Computed values

Compound & Space group & experimental value & Functional & Result \\
\hline
NaCaB5O6(OH)6·5H2O & P-1 & - & r2SCANh & formation energy -1.7 eV atom⁻¹ \\
rock-salt lanthanum monotelluride & Fm$\bar{3}$m, no. 225 & a = 6.445 Å (X-ray diffraction) & r²SCAN & a 6.494 angstrom \\
rhombohedral chromium sesquioxide & R$\bar{3}$c, no. 167 & - & B3LYP & top Γ-point phonon frequency ν$_{max}$ with the long-range dipole-dipole (LO-TO) correction 729 cm⁻¹ \\
C15 ZrV2 & Fd-3m & a = 7.442 Å (C15) & optB88-vdW & a 7.323 angstrom \\